[optB86b-vdW] TlAl16Sb15O48 in R3: energy of formation = -2.27 eV/atom
[r2SCAN+rVV10] BaLa2Te3 in P-3m1: energy of formation = -1.92 eV/atom
[r²SCAN] NaNi4Zn8 in I4/mmm: energy of formation = -0.19 eV/atom
[PBEsol] Ta63VN64 in Fm-3m: energy of formation = -1.05 eV/atom
[r²SCAN] BeGa2S4 in I-4: energy of formation = -0.94 eV/atom
[HSE06] Ba3Ti2O7 in I4/mmm: energy of formation = -3.15 eV/atom
[r²SCAN] YIr2O6 in P-31m: energy of formation = -1.66 eV/atom
[r²SCAN] TbPt7Ge2 in I4/mmm: energy of formation = -0.62 eV/atom
[r2SCAN+rVV10] Bi2(SeO3)2(SeO4) in C2/c: energy of formation = -1.06 eV/atom
[r²SCAN] Cr6Ni16Si7 G phase: energy of formation = -0.42 eV/atom
[r²SCAN] Ca2Al3Si in R-3m: energy of formation = -0.38 eV/atom
[r2SCAN+rVV10] NaNb6Te6Se2 in P-3: energy of formation = -0.70 eV/atom
[r²SCAN] FeCo2 in P4/mmm: energy of formation = -0.14 eV/atom
[r2SCAN+U] Ba4Sr2Gd2Co4O15 in Cc: energy of formation = -2.56 eV/atom
[LDA] BaPdZn in P63/mmc: energy of formation = -0.49 eV/atom
[r²SCAN] Ti3GaN in Cmcm: energy of formation = -1.18 eV/atom
[r²SCAN] La2Sc2Si2O in I4/mmm: energy of formation = -1.56 eV/atom
[HSE06] Ca7CdSn16O40 in Fmm2: energy of formation = -1.93 eV/atom
[r²SCAN] Sc3NiC4 in Immm: energy of formation = -0.54 eV/atom
[r²SCAN] LiZnN in F-43m: energy of formation = -0.39 eV/atom; vs measured: formation enthalpy = -137 kJ/mol (powder, high-temperature oxide melt drop solution calorimetry)
[r²SCAN] Sc2InSe4 in Cmcm: energy of formation = -1.49 eV/atom
[r²SCAN] Ag5Pb2O6 in P-31m: energy of formation = -0.57 eV/atom
[r2SCAN+rVV10] LaOS in Cmce: energy of formation = -2.94 eV/atom
[r²SCAN] Ag20Au15Sn in Pmm2: energy of formation = -0.06 eV/atom
[HSE06] LuTa7O19 in P-6c2: energy of formation = -3.03 eV/atom
[r²SCAN] Mg32Rh31Si32P in Cm: energy of formation = -0.72 eV/atom
[r2SCAN+rVV10] BaCu3O4 in Cmmm: energy of formation = -1.33 eV/atom
[r²SCAN] YP3O9 (yttrium metaphosphate) in Cc: energy of formation = -2.72 eV/atom
[r²SCAN] Sm2SiO5 in P21/c: energy of formation = -3.60 eV/atom
[PBEsol] Sc2N in R-3m: energy of formation = -1.40 eV/atom
[PBEsol] HfTi3N2 in Amm2: energy of formation = -1.41 eV/atom
[r²SCAN] Bi15Sc16MoS48 in R3: energy of formation = -1.27 eV/atom